1. Ga2O3 in R3m: HSE06 hybrid DFT (remark: doubtful: it includes the strain energy of another functional's geometry) ΔH<sub>f</sub> -1.87 eV per atom [measured: Ga2O3 (C2/m): formation enthalpy -1089 kJ/mol (298.15 K)]
2. MnNb<sub>4</sub> in I4/m, tetragonal, +3% biaxial strain in (001), no Poisson relaxation: r2SCAN meta-GGA mean NN distance 2.749 Å, shortest Nb–X distance (X in the first shell) 2.749 Å, longest Nb–neighbour distance in the first coordination sphere 3.451 Å
3. Zn3Se2S in Cmc21: PET-MAD-S 1.6 (machine-learned potential) ΔH<sub>f</sub> -0.91 eV per atom
4. ZnAl2GeN4 in Pm: QSGW computed minimum vertical band gap 4.142 eV
5. ordered Ga<sub>0.25</sub>Al<sub>0.75</sub>P<sub>0.5</sub>Sb<sub>0.5</sub> in P-4m2, tetragonal, under uniaxial strain of +2% in the [001] direction, other dimensions fixed: r2SCAN meta-GGA mean NN distance 2.509 Å, shortest P–X distance (X in the first shell) 2.441 Å, longest P–neighbour distance in the first coordination sphere 2.447 Å
6. Hg<sub>4</sub>Cu<sub>3</sub>Au in P4/mmm, tetragonal: r2SCAN meta-GGA density ρ 14.42 g cm⁻³, mean NN distance 2.801 Å, lattice parameter a 4.328 Å, lattice parameter c 7.316 Å, average distance from the Hg site to its 12 nearest neighbors 2.910 Å
7. cubic RhSi in P2<sub>1</sub>3, cubic: DFT (PBEsol) G<sub>Hill</sub> 95.79 GPa, VRH Young's modulus 254.6 GPa, C11 363.2 GPa, C12 190.1 GPa, C44 102.5 GPa, Poisson's ratio (Voigt–Reuss–Hill average) 0.329
8. ordered Cs<sub>0.5</sub>Na<sub>2.5</sub>H<sub>2</sub>F in Cmmm, orthorhombic: SevenNet-l3i5 (machine-learned potential) highest phonon frequency at q = 0 for the cell used in the calculation 1035 cm-1
9. SnCo<sub>3</sub>Fe<sub>2</sub> in P-3m1, trigonal: HSEsol net magnetization 1.83 μ_B/atom
10. Na<sub>2</sub>KBN<sub>2</sub> in I4/mmm, tetragonal: HSE06 hybrid DFT computed minimum vertical band gap 3.469 eV
11. RbLaO2 in P63/mmc: HSE06+BSE (remark: doubtful) exciton binding energy (lowest direct state) 0.682 eV, n at 589 nm including e–h interaction 1.962
12. YScAu2Ge2 in P3m1, -0.8% biaxial strain in the (0001) plane: DFT (PBEsol) (remark: without LO-TO splitting) ω<sub>max</sub>(Γ) 235 cm-1
13. SnGaPd in F-43m, cubic: AM05 electronic DOS in a window of about ±0.4 eV centered on the Fermi energy 0.355 states/eV per atom
14. LiS in P-1, triclinic: HSE06+BSE exciton binding energy (lowest direct state) 0.879 eV, E<sub>opt</sub> (first bright exciton) 2.045 eV
15. Zr<sub>3</sub>BN in R-3, rhombohedral: DFT (PBEsol) C33 279.2 GPa, C44 76.63 GPa, Poisson's ratio (Voigt–Reuss–Hill average) 0.333, polycrystalline P-wave velocity 6.312 km/s, transverse sound velocity v<sub>t</sub> of the polycrystalline aggregate 3.157 km/s, elastic-constant Debye temperature T<sub>D</sub> 424.5 K
16. LaTiRh2Zn in I-4m2: SevenNet-l3i5 (machine-learned potential) G<sub>Hill</sub> 19.40 GPa, VRH Young's modulus 55.35 GPa, C11 146.8 GPa, C12 112.4 GPa, C13 114.5 GPa, C33 154.7 GPa
17. Pt<sub>2</sub>Nb in Immm, orthorhombic: PET-OMat-S (machine-learned potential) ΔH<sub>f</sub> -0.70 eV per atom
18. RhKSe<sub>2</sub> in R-3m, rhombohedral: DFT-LDA hole eff. mass (directional harmonic avg.) 1.091 m_e
19. RhNiRu in I4mm, tetragonal: r2SCAN meta-GGA ΔH<sub>f</sub> 0.10 eV per atom
20. NiMnO<sub>2</sub> in Cmmm, orthorhombic: HSE06 hybrid DFT (remark: doubtful) computed bandgap energy 1.09 eV
21. CuCdBa<sub>2</sub> in R3m, rhombohedral: HSE06 hybrid DFT computed bandgap energy 0.00 eV
22. lithium niobate-type TiMgO<sub>3</sub>: PET-OMAD-S+D3(BJ) (machine-learned potential) V/N 9.9 Å³/atom [measured: TiMgO3 (R-3): volume 10.25 Å³/atom (diffraction)]
23. Na<sub>2</sub>KBP<sub>2</sub> in I4/mmm, tetragonal: DFT (PBEsol) (remark: doubtful) m<sub>e</sub>* 0.50 m_e
24. Ba4SiGeO8 in Pmn21: SevenNet-0 (machine-learned potential) V/N 17.2 Å³/atom